Simulation summary

Q: What does DFT (PBEsol) give for KZn2As2 in I4/mmm?
A: The density is 4.72 g/cm³ and the states at Fermi level is 0.28 per eV per atom.

In the lab, SnSe (Fm-3m) shows a volume of 27.27 Å³/atom (diffraction).
Task: estimate the vdW-DF3-opt2 result for alpha-SnSe in Pnma.
Answer: volume 27.0 Å³/atom